Simulation summary

Compound & Space group & System & Theory & Remark & Result & experiment \\
\hline
Sr$_{2}$MgTe$_{3}$ & P$\bar{3}$m1, #164 & P3m1-ordered, unlike-pair fraction 33% & MS2 & - & calculated VBM–CBM gap 1.99 eV & - \\
C$_{14}$H$_{24}$N$_{2}$NiO$_{15}$P$_{4}$ & C2/c, #15 & under biaxial strain of +1% in the (001) plane & rVV10 & - & volume per atom 9.5 A^3/atom & unstrained C14H24N2NiO15P4 (C2/c): volume 9.56 Å³/atom (293 K, diffraction) \\
B$_{4}$P$_{3}$As & Amm2, #38 & - & GFN1-xTB (tight binding) & - & directional harmonic mean hole mass ⟨1/m$_{h}$*⟩⁻¹ 0.226 mₑ; Hill shear modulus 133.4 GPa; Young's modulus (Voigt–Reuss–Hill average) 313.2 GPa; ν$_{VRH}$ 0.173; calculated Vickers hardness (empirical relation) 20.15 GPa & - \\
carbon dioxide & P4$_{2}$/mnm, #136 & - & PBEsol+D3(BJ) & doubtful & directional harmonic mean hole mass ⟨1/m$_{h}$*⟩⁻¹ 3.114 mₑ & - \\
SrScS$_{2}$ & R$\bar{3}$m, #166 & at the lattice parameters of CaScS$_{2}$ & mBEEF & - & DOS within ~0.2 eV of E$_{F}$ 0.412 states/eV per atom; avg. Fermi velocity v$_{F}$ 5.284 10⁵ m/s & - \\
VPd$_{7}$ & I4/mmm, #139 & under biaxial strain of +3% in the (110) plane & PBEsol & doubtful: the average over energy may be far from the value at the Fermi level itself, and can even change the other way & DOS within ~0.2 eV of E$_{F}$ 1.104 states/eV per atom & - \\
RuIrCo & P3m1, #156 & P = 12 GPa & PET-OMat-S (machine-learned potential) & - & volume per atom 12.6 A^3/atom & - \\
Pt$_{3}$Ag$_{7}$ & C2/m, #12 & under biaxial strain of +1.5% in the (001) plane & r2SCAN & - & DOS within ~0.2 eV of E$_{F}$ 0.304 states/eV per atom; strain-induced change in total energy 3.900 meV per atom; average in-plane stress (σ$_{xx}$ + σ$_{yy}$)/2 (tensile > 0) 2.584 GPa & - \\